Computed values

PET-MAD-S 1.6 (machine-learned potential) run on InGa2N3 (Cm), [010] axis strained uniaxially by -3% finished: volume = 12.5 Å³/atom
PBE+D3(BJ) run on Sb2Te3 (R-3m), ε = +4.5% along [11-20], all other strain components zero finished: strain energy per atom = 14.67 meV per atom, axial stress under uniaxial loading (tensile positive) = 3.202 GPa
PBE+U run on K2LiGdCl6 (Fm-3m) finished: formation enthalpy = -2.45 eV per atom
LDA (VWN) run on rock-salt VC, (001) biaxial strain, ε∥ = +2%, ε⊥ = 0 finished: theoretical band gap = 0.00 eV [measured: unstrained VC (NaCl type, Fm-3m): band gap = 0 eV (a metal, no gap)]
DFT-r2SCAN run on RbLaS2 (R-3m), (10-10) biaxial strain, ε∥ = +2.4%, ε⊥ = 0 finished: static relative permittivity = 13.1
DFT-HSE06 run on monoclinic Ag3VO4 finished: theoretical lowest direct bandgap = 2.594 eV
PET-OMAD-S (machine-learned potential) run on PTaO4 (Cmmm), +2% uniaxial strain along [010] finished: strain energy per atom = 7.603 meV per atom, axial stress under uniaxial loading (tensile positive) = 12.63 GPa
DFT-PBEsol run on InGaO3 (C2/m) finished: volume = 11.6 Å³/atom [measured: InGaO3 (P63/mmc): volume = 11.42 Å³/atom (diffraction)]
DFT (LDA) run on hexagonal NiS, (0001)-plane biaxial strain: +3.6% finished: wavenumber of the lowest-lying optical phonon at the Brillouin zone centre (negative if imaginary) = -39.16 cm-1
PW91 run on wurtzite BP (P63mc) finished: volume = 12.0 Å³/atom [measured: BP (F-43m): volume = 11.77 Å³/atom (diffraction)]
WC run on FeNiBr4, freestanding sheet finished: net magnetic moment μ = 0.64 μ_B/atom
DFT-PBE run on VSe (R-3m) (remark: doubtful) finished: maximum site-projected spin moment = 2.483 μ_B